HISS predicts that In7PAs4Sb2 [R3m] has a calculated HOMO-LUMO gap of 0.000 eV.
sX-LDA predicts that the (100) face of CsAg3Se2 [C2/m] (7.6 Å slab) has an electron affinity (EA) of 3.19 eV.
LDA gives TiCoAl5 [P4/mmm] an electronic DOS in a window of about ±0.4 eV centered on the Fermi energy of 0.431 states/eV per atom.
r2SCAN+D3(BJ) gives Lu_Hf in hafnium triselenide [P2_1/m] (sublattice concentration 1/8) a lattice parameter a of 5.408 Å, a b lattice parameter of 3.723 Å, a length of lattice vector c of 9.526 Å and a ⟨d⟩ from the doped site to its 8 NNs of 2.851 Å.
When undoped Sr2CrNbO6 (Fm-3m) is measured, the band gap is 2.36 eV (diffuse reflectance). HSE06 gives a neutral O vacancy (5-fold site) in Sr2CrNbO6 [C2/m] (30-atom cell) (remark: not the ground state) a calculated widest gap in the density of states around EF of 0.626 eV, a calculated HOMO-LUMO gap of 0.626 eV, a net magnetic moment of the simulation cell (spin only) of 9 Bohr magnetons and a largest local spin magnetic moment μ_spin of 2.954 Bohr magnetons.
r2SCAN predicts that Mn_i (q = 0) in MnPd5As [P4/mmm] (28-atom cell, chemical potentials of the pure elements) has a ΔEf of -0.04 eV.
HSE06 gives the (101) face of Ba2TeH2 [I4/mmm] (12.4 Å slab) a calculated bandgap energy of 2.30 eV.
PBEsol gives Hg_Na in sodium hydrogen difluoride [Pnnm] (sublattice concentration 1/8) a net magnetic moment of the simulation cell (spin only) of 1 Bohr magnetons and a largest local spin magnetic moment μ_spin of 0.290 Bohr magnetons.
r2SCAN gives the (110) face of TaW [Fd-3m] (9.1 Å slab) a mean NN distance of 2.715 Å, a separation of the film's two opposite outermost atomic planes of 6.882 Å and a minimum distance between any two atoms of 2.687 Å.
LDA predicts that a (001) slab of aluminum (≈12-Å-thick layer) has an electronic DOS in a window of about ±0.2 eV centered on the Fermi energy of 0.440 states/eV per atom.
PET-OMAD-S (machine-learned potential) gives V_Zn (q = 0) (site 1 of 3) in CdZn3S4 [R3m] (32-atom cell, chemical potentials of the pure elements) a ΔEf of 3.97 eV.
AK13 predicts that Ga4Al4AsSb7 [P1] has a calculated widest gap in the density of states around EF of 1.106 eV and a calculated HOMO-LUMO gap of 1.106 eV.